Calculated properties

- InAlB2Sb3P in Pmm2: HSE mean atomic volume 22.3 Å3/atom
- stannite Cu2HgGeTe4 in I-42m: HISS mean atomic volume 28.4 Å3/atom
- Hf2CN4 in P-3m1: HSE mean atomic volume 12.1 Å3/atom
- La2Rh3Ge in R-3m, -4.5% biaxial strain parallel to (0001): PET-OMat-S (machine-learned potential) mean atomic volume 18.3 Å3/atom
- MgCdSe2 in P4/mmm: HSEsol mean atomic volume 21.3 Å3/atom
- CsAuTe2Se in C2/c: GGA-PBEsol mean atomic volume 34.5 Å3/atom
- LuTiGa in P4/nmm: r²SCAN+SOC mean atomic volume 20.3 Å3/atom
- cubic BAs: r²SCAN mean atomic volume 13.7 Å3/atom [experimental value: volume = 13.63 Å³/atom (diffraction)]
- CaN2 in I4/mmm: vdW-DF-C09 mean atomic volume 12.4 Å3/atom
- PtPd6Ag in Fm-3m: GAM mean atomic volume 16.3 Å3/atom
- B20 CoSi in P2_13, uniaxial strain ∥ [110]: +1.2%: PET-OMat-S (machine-learned potential) mean atomic volume 10.9 Å3/atom
- wurtzite MgO in P6_3mc: GGA-PBEsol mean atomic volume 11.8 Å3/atom [experimental value: MgO (Fm-3m): volume = 9.31 Å³/atom (296 K, diffraction)]
- Cs2NaAlF6 in Fm-3m: GGA-PBEsol mean atomic volume 15.8 Å3/atom [experimental value: Cs2NaAlF6 (R-3m): volume = 16.46 Å³/atom (diffraction)]
- Lu2ZnTiO6 in R-3: r²SCAN+D3(BJ)-ATM mean atomic volume 11.5 Å3/atom
- Cs3Rb5Se4 in Pm: GGA-PBEsol mean atomic volume 39.9 Å3/atom
- BaIBr in Pnma: AM05 mean atomic volume 36.9 Å3/atom
- V2Fe in Fmmm: r²SCAN (remark: doubtful) mean atomic volume 12.5 Å3/atom
- YHTeSe in Pm: PET-MAD-S 1.6+D3(BJ) (machine-learned potential) mean atomic volume 26.9 Å3/atom
- CaPd2AgZn2 in P-3m1: AM05 mean atomic volume 17.7 Å3/atom
- ZnGa2Te4 in R-3m: HSE06+D3(BJ) mean atomic volume 28.4 Å3/atom
- LaAu2Zn2 in I4/mmm, uniaxial strain ∥ [001]: +0.5%: HISS+SOC mean atomic volume 21.0 Å3/atom
- LuScTa2O8 in I-4m2: HSE mean atomic volume 13.6 Å3/atom
- Na2SiN2 in C2/m: PET-OMat-S (machine-learned potential) mean atomic volume 16.0 Å3/atom
- NbCu in P4/mmm: PET-MAD-S 1.6 (machine-learned potential) mean atomic volume 14.7 Å3/atom
- NbMo2 in Cmcm, at 6 GPa: HISS+SOC mean atomic volume 15.7 Å3/atom
- Cs2GeCl5I in I4mm: r²SCAN+D3(BJ) mean atomic volume 32.0 Å3/atom
- In5P2As3 in Cm, at a pressure of 3 GPa: r²SCAN mean atomic volume 26.2 Å3/atom
- HfTa3CN3 in Pm-3m: GGA-PBEsol mean atomic volume 10.8 Å3/atom
- Si4GeC3 in P-43m: HSE12s mean atomic volume 12.5 Å3/atom
- In4As2PSb in I-4, -1% biaxial strain parallel to (001): sX-LDA mean atomic volume 28.1 Å3/atom
- GaAl3As3Sb in Cm, -0.5% biaxial strain in the (100) plane: WC mean atomic volume 24.5 Å3/atom
- SiF4 in I-43m: r²SCAN+D3(BJ) (remark: doubtful: two programs disagree under rVV10) mean atomic volume 14.8 Å3/atom [experimental value: volume = 15.83 Å³/atom (diffraction)]